Simulation summary

HSE06@PBE run on In4Se3S [C2/m], 2D slab, 2 layers finished: computed direct gap E_g,dir = 1.871 eV
PBE0@PBE run on MgO [Fm-3m], (110) surface, 14.9 Å film finished: computed direct gap E_g,dir = 4.505 eV; vs experiment: bulk MgO (Fm-3m): band gap 7.7 eV (direct, optical)
HSE06 hybrid DFT run on (11-20) ScInO3 surface [P3m1], 6.7 Å film finished: computed direct gap E_g,dir = 3.388 eV
PBE+D3(BJ) run on rutile GeO2 [P42/mnm] finished: computed direct gap E_g,dir = 0.935 eV; vs experiment: band gap 4.6 eV (rutile)
r2SCAN meta-GGA run on (11-20) GaInAsSb surface [R3m], 6.5 Å film finished: computed direct gap E_g,dir = 0.611 eV
HSE06 hybrid DFT run on SiGe5C6 [P31m] finished: computed direct gap E_g,dir = 1.278 eV
HSE06 hybrid DFT run on tetradymite-type Sb2SeTe2, 2D slab, 1 layer finished: computed direct gap E_g,dir = 1.254 eV; vs experiment: bulk Sb2SeTe2 (R-3m): band gap 0.34 eV (296 K, optical transmission)
HSE06@PBE run on (001) WCaO4 surface [I41/a], 8.6 Å film finished: computed direct gap E_g,dir = 5.794 eV
HSEsol run on ScYO3 [P3m1] finished: computed direct gap E_g,dir = 5.552 eV
PBE0@PBE run on zinc-blende SiGe finished: computed direct gap E_g,dir = 3.182 eV
GLLB-SC run on (100) beta-Ga2O3 surface, 11.8 Å film finished: computed direct gap E_g,dir = 4.884 eV; vs experiment: bulk Ga2O3 (β, monoclinic, C2/m): smallest direct gap 4.76 eV
PBE+D3(BJ) run on ZnCdTe2, thin (110)-oriented layer, about 9 Å thick, with S for the outermost Te finished: computed direct gap E_g,dir = 1.070 eV
revPBE run on Sn3Ge3SeS2Te3 [Cm] finished: computed direct gap E_g,dir = 0.223 eV
PBE0@PBE run on BN [P-6m2], sheet, 3 layers finished: computed direct gap E_g,dir = 6.654 eV; vs experiment: BN (hexagonal (layered), P63/mmc): smallest direct gap 6.42 eV (film, 300 K, photocurrent excitation spectroscopy)
HSE06@PBE run on K4ZnP2 [R-3m] finished: computed direct gap E_g,dir = 1.641 eV
HSE06@PBE run on PbSnSeTe [R3m], (11-20) surface, 6.6 Å film finished: computed direct gap E_g,dir = 1.108 eV